Computed values

At the GW (G0W0@PBE) level, hexagonal YSeH (P6̄m2, hexagonal) (+2.4% uniaxial strain along [11-20]) shows a computed direct band gap of 2.811 eV.

According to GW (G0W0@PBE), rock-salt strontium telluride (Fm3̄m, cubic) has a computed direct band gap of 3.572 eV. Experiment gives it a smallest direct gap of 3.6 eV (optical spectroscopy).